Calculated properties

BaLaF5 (C2/c) | HSE06, on the structure from r2SCAN, of the electrons alone, at long wavelengths | birefringence in HSE06: 0.024 | refractive index in HSE06: 1.544
β-digallium triselenide (Cc, monoclinic) | HSE06, on the structure from r2SCAN, of the electrons alone, at long wavelengths | birefringence in HSE06: 0.069 | refractive index in HSE06: 2.570 [lab value: Ga2Se3 (F-43m): refractive index 2.7 (Wemple-DiDomenico fit to the index from reflectance below the gap)]
AsCdPSi (Cc, monoclinic) | HSE06, on the structure from r2SCAN+rVV10, of the electrons alone, at long wavelengths | birefringence in HSE06: 0.051 | refractive index in HSE06: 3.118
O6SnTi2 (P-31m, trigonal) | HSE06, on the structure from r2SCAN, of the electrons alone, at long wavelengths | birefringence in HSE06: 0.227 | refractive index in HSE06: 2.263